Computed values

Ag4Al (space group Immm), at 10 GPa | PET-OMAD-S (machine-learned potential) | mean atomic volume: 15.1 Å³ per atom
Rb3LaCl6 (space group R-3) | PBEsol | mean atomic volume: 37.2 Å³ per atom
TiTa2W3 (space group No. 35) | EAM (force field) | mean atomic volume: 16.8 Å³ per atom
Ba4SbP (space group Cmcm) | rev-vdW-DF2 | mean atomic volume: 40.4 Å³ per atom
In4AlN5 (space group Imm2), -1.2% uniaxial strain along [010] | GFN1-xTB (tight binding) | mean atomic volume: 16.2 Å³ per atom
In2AlNP2 (space group No. 156) | MS0 | mean atomic volume: 20.4 Å³ per atom
CuGeSiP3 (space group No. 8) | PBEsol | mean atomic volume: 18.3 Å³ per atom
Cd2Ni3Si (space group No. 166) | HISS | mean atomic volume: 13.5 Å³ per atom
TaPt2 (space group No. 63) | PBEsol | mean atomic volume: 15.9 Å³ per atom; vs expt.: volume = 15.90 Å³/atom (diffraction)
MoRh6Al (space group No. 123) | r2SCAN | mean atomic volume: 13.8 Å³ per atom
Pt7Te (space group No. 225) | PET-MAD-S 1.6 (machine-learned potential) | mean atomic volume: 16.1 Å³ per atom
NiSi2 (space group Fm-3m) | HSE06 | mean atomic volume: 13.0 Å³ per atom; vs expt.: volume = 13.17 Å³/atom (diffraction)
GeSi5 (space group No. 44), uniaxially strained by -0.75% along [010] | GFN1-xTB (tight binding) | mean atomic volume: 22.3 Å³ per atom
Mg3Rh2Cu (space group No. 123) | vdW-DF2 | mean atomic volume: 16.1 Å³ per atom
Sc2InAl2N5 (space group No. 12), biaxially strained by +2% in the (001) plane | r2SCAN | mean atomic volume: 10.7 Å³ per atom
Hg6ZnS2Se5 (space group No. 160) | vdW-DF-cx | mean atomic volume: 27.7 Å³ per atom
Ti3Pt2PdCu2Al (space group No. 38) | PBEsol | mean atomic volume: 14.4 Å³ per atom
Sc2GaN3 (space group No. 63) | r2SCAN | mean atomic volume: 10.8 Å³ per atom
Ag2HgSnS3Se (space group No. 8) | r2SCAN | mean atomic volume: 25.5 Å³ per atom
Ti3Nb2Au (space group No. 123) | BEEF-vdW | mean atomic volume: 17.4 Å³ per atom
AuCN (space group P6mm) | r2SCAN+D3(BJ) | mean atomic volume: 16.4 Å³ per atom
Zr3Se4TeS (space group Cm) | optB88-vdW | mean atomic volume: 26.4 Å³ per atom
SrTiIrGa (space group No. 216) | WC | mean atomic volume: 17.6 Å³ per atom
CsCdCl2Br (space group P4/mmm) | HSE06 | mean atomic volume: 31.2 Å³ per atom